Simulation summary

CuGa (Pnma); DFT (r2SCAN); volume 14.0 Å³/atom
CoNNi7Se15 (Cm); DFT (r2SCAN); volume 17.8 Å³/atom
CoGa16Ir14 (Fm-3m); DFT (r2SCAN); volume 14.0 Å³/atom
CHf2N2Zr (C2/c); DFT (r2SCAN); volume 12.1 Å³/atom
InGa3Se5 (P1); r2SCAN+rVV10; volume 26.6 Å³/atom
B4In4LaN4Sr2 (P-6m2); DFT (r2SCAN); volume 20.0 Å³/atom
Cr2NiO4 (Imma); r2SCAN+U; volume 10.3 Å³/atom; vs lab value: Cr2NiO4 (I41/amd): volume 10.22 Å³/atom (200 K, diffraction)
O4Sb2Zn (Pbcm); r2SCAN+rVV10; volume 15.7 Å³/atom; vs lab value: O4Sb2Zn (P42/mbc): volume 15.28 Å³/atom (diffraction)
Al34BGdN36 (P3m1); DFT (r2SCAN); volume 10.5 Å³/atom
Ni5Pt4 (C2/m); DFT (r2SCAN); volume 13.1 Å³/atom
Be15NiSe16 (C2/m); r2SCANh; volume 16.5 Å³/atom
Hf12Mo4N15 (P4/mmm); DFT (r2SCAN); volume 11.6 Å³/atom
MgV3Ru4 (Im-3m); DFT (r2SCAN); volume 13.5 Å³/atom
La5Ni2Si3 (Cmcm); DFT (r2SCAN); volume 24.7 Å³/atom
AlNb3O6 (P6_322); DFT (r2SCAN); volume 11.0 Å³/atom
YSc2Ge6SbTe12 (C2/m); DFT (r2SCAN); volume 30.5 Å³/atom
Mg5N7W2 (P-1); DFT (r2SCAN); volume 10.0 Å³/atom
LiO2Ta (P6_3/mmc); DFT (r2SCAN); volume 9.5 Å³/atom
Mn5O13Sr5 (P4/m); r2SCAN+U; volume 12.3 Å³/atom; vs lab value: volume 12.29 Å³/atom (293 K, diffraction)
Cu3NdNi4O12 (Im-3); DFT (r2SCAN); volume 9.3 Å³/atom
In2SeS2 (I41/amd); DFT (r2SCAN); volume 24.6 Å³/atom
Ge2Hf4SbSi4Te (Amm2); DFT (r2SCAN); volume 18.6 Å³/atom
CsGe2SiAsP2 (C2/m); r2SCAN+rVV10; volume 25.9 Å³/atom
α-O5V2; r2SCAN+rVV10; volume 12.3 Å³/atom; vs lab value: volume 12.65 Å³/atom (diffraction)
CaGeO3 (R-3); DFT (r2SCAN); volume 11.6 Å³/atom; vs lab value: CaGeO3 (Pnma): volume 10.32 Å³/atom (diffraction)
Ba2O4Zr (Pnma); r2SCAN+rVV10; volume 19.1 Å³/atom; vs lab value: Ba2O4Zr (I4/mmm): volume 17.16 Å³/atom (diffraction)
PdSn2 (Cmce); DFT (r2SCAN); volume 22.1 Å³/atom; vs lab value: PdSn2 (I41/acd): volume 21.37 Å³/atom (diffraction)
Hf6Lu7N14Sc (R-3); DFT (PBEsol); volume 12.0 Å³/atom
CsGe3Rh4 (P4/nmm); r2SCAN+rVV10; volume 20.9 Å³/atom
BiAsO3 (P-1); DFT (r2SCAN); volume 16.2 Å³/atom
AgCsPo3Th (P2_1/m); r2SCAN+rVV10; volume 40.7 Å³/atom
O4TiZn2 (I-42d); hybrid DFT (HSE06); volume 12.7 Å³/atom; vs lab value: O4TiZn2 (P4322): volume 10.81 Å³/atom (diffraction)